First-principles data

Compound & Symmetry & System & observed & Theory & Remark & Result \\
\hline
Al1 In1 O3 & I4/mcm, no. 140 & - & - & revPBE & doubtful & hole effective mass (harmonic mean over directions) 2.377 m_e \\
C3 Hf1 Si3 Ta5 & Cm, no. 8 & - & - & SevenNet-0 (machine-learned potential) & - & cell volume per atom 14.3 Å³ per atom \\
8H-ZnS & P63mc & -3% biaxial strain in the (0001) plane & unstrained ZnS (F-43m): highest zone-centre phonon 277.5 cm⁻¹ (16 K, Raman scattering) & PBEsol & without LO-TO splitting & ω_max(Γ) 357 1/cm \\
Cu1 Mg1 Se2 & P3m1, no. 156 & - & - & AM05 & - & cell volume per atom 23.1 Å³ per atom \\
zinc-blende gallium nitride & - & - & band gap 3.27 eV (zinc-blende, approximate value) & HSE06@PBE & - & computed direct gap Eg,dir 2.735 eV \\
ordered RbMg0.5Zn0.5H3 & Fm-3m, no. 225 & - & - & PBE & doubtful: it includes the strain energy of another functional's geometry & ΔEf -0.10 eV/atom \\
ordered Sn0.4Si0.6C & R3m, no. 160 & - & - & PET-OMAD-S (machine-learned potential) & - & cell volume per atom 12.5 Å³ per atom \\
ScBi2GaO6 & R3 & on the lattice of ScBi2AlO6 & - & PBE & - & average nearest-neighbor distance ⟨dNN⟩ 2.064 angstrom; average of the 6 shortest interatomic distances from the Ga site 2.013 angstrom \\
C1 Cr2 N2 Zr1 & I4mm, no. 107 & -2.4% biaxial strain parallel to (001) & - & r2SCAN & - & cell volume per atom 10.0 Å³ per atom \\
ordered W0.5Mo0.5 & Cmmm, no. 65 & +0.5% uniaxial deformation along [001] & - & PBE & - & electronic density of states near the Fermi level (within about 0.2 eV) 0.532 states/eV per atom; average Fermi velocity 7.783 10⁵ m/s; strain energy 0.344 meV atom⁻¹; uniaxial stress σ (positive in tension) 1.643 GPa \\
ordered W0.5Mo0.5Se2 & - & free-standing 2D crystal, cell parameters taken from WMoS4 & - & PBEsol & - & ionisation energy 5.10 eV \\
Co1 Cu1 Ti2 & P4/mmm, no. 123 & - & - & EAM (force field) & - & cell volume per atom 14.4 Å³ per atom \\
dhcp Pd & P63/mmc & +1% biaxial strain in the (0001) plane & - & PBE & - & electronic density of states near the Fermi level (within about 0.2 eV) 2.289 states/eV per atom; average Fermi velocity 2.156 10⁵ m/s; strain energy 2.508 meV atom⁻¹; ⟨σ∥⟩ (tension positive) 2.368 GPa \\
Ag2 Hf1 Mo1 O6 & R-3, no. 148 & - & - & PET-OMAD-S (machine-learned potential) & - & bulk modulus K 182 GPa \\
ordered In0.75Ga0.25N & P3m1, no. 156 & - & - & PBEsol & - & mass per unit volume 6.747 g/cm3; average nearest-neighbor distance ⟨dNN⟩ 2.072 angstrom; a-axis lattice constant 3.448 angstrom; c lattice constant 11.24 angstrom; average of the 4 shortest interatomic distances from the Ga site 2.032 angstrom \\
Hf2 Ru1 V1 & P4/mmm, no. 123 & - & - & PBE & - & electronic density of states near the Fermi level (within about 0.2 eV) 1.273 states/eV per atom; average Fermi velocity 3.564 10⁵ m/s \\
ordered Ge0.75Si0.25 & P3m1, no. 156 & -1.5% [0001] uniaxial strain, lateral dimensions fixed & - & PET-MAD-S 1.6 (machine-learned potential) & - & frequency of the lowest Γ-point optical mode (negative values denote imaginary frequencies) 70.37 1/cm \\
GaAlNP & P3m1 & -1.2% uniaxial strain along [11-20] & - & PET-OMat-S (machine-learned potential) & without LO-TO splitting & ω_max(Γ) 646 1/cm \\
Al1 Ga5 N6 & R3, no. 146 & -2.4% biaxial (0001) strain at constant perpendicular cell length & - & PET-OMat-S (machine-learned potential) & - & strain energy 19.52 meV atom⁻¹; ⟨σ∥⟩ (tension positive) -11.87 GPa \\
Mg1 S2 Sn1 & - & free-standing 2D crystal, uniaxial ε = +1% along the shortest lattice translation & - & PET-OMAD-S (machine-learned potential) & - & strain energy 0.209 meV atom⁻¹; uniaxial stress as force per unit width (positive for tension) 0.218 N/m \\
BaSrHf2O6 & P4/mmm & +2.25% shear strain between [001] and [110] & - & HSE06@PBE & - & computed energy band gap 5.34 eV \\
Al (aluminum) & - & - & shear modulus 25 GPa (fcc, 298 K), Young's modulus 69 GPa (wire), Poisson's ratio 0.34 (face-centered cubic), longitudinal speed of sound 6.42 km/s (polycrystal, 295 K) & PBEsol & - & electronic density of states near the Fermi level (within about 0.2 eV) 0.382 states/eV per atom; average Fermi velocity 14.79 10⁵ m/s; isotropic shear modulus μ (Hill approximation) 35.40 GPa; Hill-averaged Young's modulus 92.97 GPa; νH 0.313; polycrystalline longitudinal elastic wave velocity vl 6.857 km s⁻¹ \\
ordered InGa0.5Al0.5O3 & Cm, no. 8 & -1% uniaxial deformation along [010] & - & PBE & - & computed direct gap Eg,dir 1.534 eV \\
Cu1 In1 O1 & Aem2, no. 39 & -1% uniaxial deformation along [100] & - & PBE & - & distance from indium to the furthest atom in its first coordination sphere 2.588 angstrom; avg. transverse strain εT 0.497 % \\